First-principles data

NiCr2O4 (I41/amd) | DFT-HSE06 | largest spin moment on one atom: 2.891 μB [lab value: NiCr2O4 (Fddd): ordered moment 1.83 μB (for Ni, 2 K, neutron powder diffraction)]
sodium thallium chromium chloride NaTl2CrCl6 (No. 164) | HSE12s | largest spin moment on one atom: 2.912 μB
3R-LaCuO2, Bi_Cu, 1 in every 8 substituted | DD-RSH-CAM (remark: doubtful: the result may have an error that comes from the set-up or the analysis) | largest spin moment on one atom: 0.443 μB
magnesium indium fluoride MgInF5 (No. 15), V_F^× (site 1 of 3), supercell size: 28 atoms | DFT-PBEsol (remark: doubtful: differences from other cells or methods may come from unequal k-meshes, smearings or other settings) | largest spin moment on one atom: 0.141 μB